Sr2NBr (R-3m): calculated and measured properties

Lattice constant a. Calculations give 3.956 Å with PBE, 3.937 Å with r2SCAN and 3.892 Å with PBEsol. Experiment gives 3.932 Å (diffraction).

Lattice constant c. Calculations give 22.22 Å with PBE, 21.83 Å with PBEsol and 22 Å with r2SCAN. In the lab it is 21.838 Å (diffraction).

Volume. Calculations give 24.25 Å³/atom with PBE+D3(BJ), 24.5 Å³/atom with HSE06, 24.49 Å³/atom with PBE+D4, 24.99 Å³/atom with PBE, 22.82 Å³/atom with LDA, 23.87 Å³/atom with WC, 24.63 Å³/atom with PET-MAD-S 1.6 (machine-learned potential), 23.74 Å³/atom with PET-OMAD-S (machine-learned potential), 24.53 Å³/atom with r2SCAN, 23.87 Å³/atom with PBEsol, 25.05 Å³/atom with SevenNet-0 (machine-learned potential), 24.14 Å³/atom with r²SCAN+rVV10, 25.02 Å³/atom with CHGNet 0.3.0 (machine-learned potential) and 24.54 Å³/atom with optB88-vdW. In the lab it is 24.37 Å³/atom (diffraction).